Task: estimate the BEEF-vdW result for YMn2Hg in R3m (remark: doubtful).
Answer: cell volume per atom 21 Å³/atom

Q: What does r²SCAN give for monoclinic AsCa₂O₇V in No. 8 (-0.5% [100] uniaxial strain)?
A: The cell volume per atom is 15 Å³/atom.

Q: What does r²SCAN give for La2Rh4CoNiB2 in I4/mmm?
A: The cell volume per atom is 15 Å³/atom.

Measurements on InNbO4 (P2/c) find a volume of 11.96 Å³/atom (diffraction).
Q: What does PBEsol give for InNbO4 in C2/m?
A: The cell volume per atom is 14 Å³/atom.

Q: What does SOGGA give for hexagonal CN₅Ta₆ in No. 187?
A: The cell volume per atom is 11 Å³/atom.

Task: estimate the PBEsol result for hexagonal InPd₂Zr in No. 194.
Answer: cell volume per atom 18 Å³/atom

Q: What does GFN1-xTB (tight binding) give for orthorhombic As₂In₃P in No. 36?
A: The cell volume per atom is 27 Å³/atom.

Task: estimate the BEEF-vdW result for orthorhombic GaPSc₂ in No. 63.
Answer: cell volume per atom 20 Å³/atom

Q: What does PET-MAD-S 1.6+D3(BJ) (machine-learned potential) give for CsRbCaThSe4 in P2/m?
A: The cell volume per atom is 33 Å³/atom.

Q: What does HSE06 give for rhombohedral Hg₃SeTe₄Zn₂ in No. 160?
A: The cell volume per atom is 32 Å³/atom.

Task: estimate the HSE06 result for tetragonal GaLu₃Zn₂ in No. 123.
Answer: cell volume per atom 22 Å³/atom

Task: estimate the r²SCAN result for tetragonal CdO₃Sr₂ in No. 139 (under 16 GPa).
Answer: cell volume per atom 14 Å³/atom